Computed values

Formula & Symmetry & Case & experiment & Functional & Remark & Result \\
\hline
Zr$_{3}$S$_{2}$Se$_{4}$ & P$\bar{3}$m1 & - & - & r2SCAN+D3(BJ) & - & electron band mass 0.54 m_e \\
GaScN$_{2}$ & P3m1 & lattice fixed to that of ScAlN$_{2}$ & - & GGA-PBEsol & - & ε(0) 12.4 \\
PbCa$_{3}$ & Pm$\bar{3}$m & - & - & AM05 & - & mean carrier speed at the Fermi energy 2.453 10⁵ m/s \\
Pt$_{2}$Ni$_{4}$Si$_{3}$ & Amm2 & uniaxially strained by -0.5% along [010] & - & MACE-MPA-0 (machine-learned potential) & - & strain energy E$_{s}$ 0.130 meV atom⁻¹; σ (uniaxial, tension positive) -0.665 GPa \\
Nb$_{4}$HfN$_{5}$ & I4/mmm & uniaxially strained by +0.75% along [001] & - & GGA-PBE & - & average volume per atom 11.1 Å³ per atom \\
rock-salt yttrium monoselenide & Fm$\bar{3}$m & (001) in-plane biaxial strain of -3%, no out-of-plane cell relaxation & - & GGA-PBE & without LO-TO splitting & highest phonon wavenumber at q = 0 (without LO–TO splitting) 238 cm-1 \\
TiZn2 & P63/mmc & -1.5% uniaxial strain along [11-20] & unstrained TiZn2 (MgZn2 type (C14), P63/mmc): a = 5.064, c = 8.21 Å (X-ray diffraction) & GGA-PBE & - & unit cell dimension a 5.070 Å; lattice parameter c 8.193 Å; ρ$_{calc}$ 6.566 g cm⁻³; mean NN distance 2.614 Å; min. Zn–1NN distance 2.428 Å; d$_{max}$ from Zn to its first coordination shell 2.957 Å \\
In$_{5}$P$_{2}$As$_{2}$Sb & R3m & - & - & PET-OMAD-S (machine-learned potential) & - & lowest optical-branch frequency at the BZ center (negative for an imaginary mode) 30.48 cm-1 \\
trigonal tellurium & - & under biaxial strain of +0.75% in the (10$\bar{1}$0) plane & unstrained Te (trigonal, P3121): highest zone-centre phonon 140 cm⁻¹ (300 K, Raman scattering) & PET-OMAD-S (machine-learned potential) & without LO-TO splitting & highest phonon wavenumber at q = 0 (without LO–TO splitting) 126 cm-1 \\
CrNb$_{3}$N$_{4}$ & Imm2 & under biaxial strain of -1.5% in the (010) plane & - & GGA-PBEsol & - & density of states at the Fermi energy 0.363 states/eV per atom; strain energy E$_{s}$ 10.50 meV atom⁻¹; half-trace of the in-plane stress tensor (compression negative) -11.46 GPa \\
Pb$_{2}$SSe & - & 2D sheet, both in-plane lattice constants changed by +0.5% & - & HSE06@PBE & - & ionization energy 4.59 eV \\
zinc-blende aluminium phosphide & - & under biaxial strain of +2.25% in the (001) plane & - & GFN1-xTB (tight binding) & - & strain energy E$_{s}$ 6.365 meV atom⁻¹; half-trace of the in-plane stress tensor (compression negative) 2.056 GPa \\
Ga$_{4}$P$_{3}$As & Amm2 & - & GaP0.75As0.25 (alloy, F-43m): band gap 2.12 eV (300 K, indirect, single-crystal epitaxial film, optical measurement) & HSE06@PBE & - & calculated E$_{g}$ 2.00 eV \\
tetragonal Ba-122 & I4/mmm & - & - & LDA & - & DOS near E$_{F}$ (about ±0.2 eV) 0.673 states/eV per atom \\
fcc iron & - & - & Fe (fcc, Fm-3m): saturation moment per atom 2.5 μB (film, metastable fcc, epitaxial, high-spin, lattice constant 3.65 A) & GGA-PBE & not the ground state & magnetic moment 1.05 Bohr magnetons per atom \\
WV3N4 & P-3m1 & - & - & GFN1-xTB (tight binding) & - & average volume per atom 8.4 Å³ per atom \\
NbTa$_{3}$N$_{4}$ & C2 & [010], [100] shear strain component = +3.38% & - & GGA-PBEsol & - & calculated E$_{g}$ 0.46 eV \\
pyrochlore Y2Ge2O7 & Fd-3m & - & Y2Ge2O7 (P41212): volume 13.02 Å³/atom (diffraction) & GGA-PBE & - & average volume per atom 11.4 Å³ per atom \\
WNbS$_{4}$ & - & 2D sheet & - & GGA-PBEsol & - & DOS near E$_{F}$ (about ±0.2 eV) 0.455 states/eV per atom \\
CuGaNi$_{8}$La$_{2}$ & P$\bar{6}$m2 & - & - & r²SCAN & doubtful & DOS near E$_{F}$ (about ±0.4 eV) 0.776 states/eV per atom \\
rock-salt CaS & Fm-3m & - & static permittivity 9.3 & GGA-PBEsol & - & ε(0) 11.6 \\
W2Hf3C5 & I-4m2 & - & - & LDA & - & formation energy from the elements -0.01 eV per atom \\
half-Heusler hafnium nickel tin & - & - & volume 18.77 Å³/atom (diffraction) & revPBE & - & average volume per atom 19.4 Å³ per atom \\
TlFe$_{3}$Te$_{3}$ & P6$_{3}$/m & uniaxially strained by +2.4% along [0001] & unstrained TlFe3Te3 (P63/m): volume 22.84 Å³/atom (diffraction) & CHGNet 0.3.0 (machine-learned potential) & - & average volume per atom 24.1 Å³ per atom \\
Ga6N5P & Cm & - & - & GFN1-xTB (tight binding) & - & K$_{0}$ 86 GPa \\
AlGaP$_{2}$ & R3m & - & - & PW91 & - & average volume per atom 21.0 Å³ per atom \\
MnNbO4 & Cmmm & - & - & LDA & not the ground state & largest atomic spin magnetic moment 3.522 μ_B \\
Pb$_2$CuWSe$_6$ & I4/m & - & - & GGA-PBEsol & - & ρ$_{calc}$ 8.179 g cm⁻³; mean NN distance 2.578 Å; unit cell dimension a 6.399 Å; lattice parameter c 11.26 Å; average distance from the Se site to its first coordination shell 2.454 Å \\
Ga$_{4}$AgAu & Pmn2$_{1}$ & under biaxial strain of +1.6% in the (010) plane & - & GGA-PBEsol & - & average volume per atom 17.9 Å³ per atom \\
potassium fluorosilicate (K$_{2}$SiF$_{6}$) & Fm$\bar{3}$m & under biaxial strain of +0.5% in the (111) plane & unstrained K2SiF6 (Fm-3m): optical gap 9.6 eV (powder, 7.3 K, exciton peak in synchrotron VUV luminescence excitation spectrum) & LDA & - & calculated E$_{g}$ 7.77 eV \\
zinc-blende CdTe & F-43m & +0.5% biaxial strain in the (110) plane & - & GGA-PBEsol & - & strain energy E$_{s}$ 0.269 meV atom⁻¹; half-trace of the in-plane stress tensor (compression negative) 0.331 GPa \\
FeMnB$_{8}$ & P2/m & uniaxially strained by -3% along [001] & - & GGA-PBE & - & d$_{max}$ from Fe to its first coordination shell 2.259 Å; mean lateral strain ε$_{lat}$ 0.545 % \\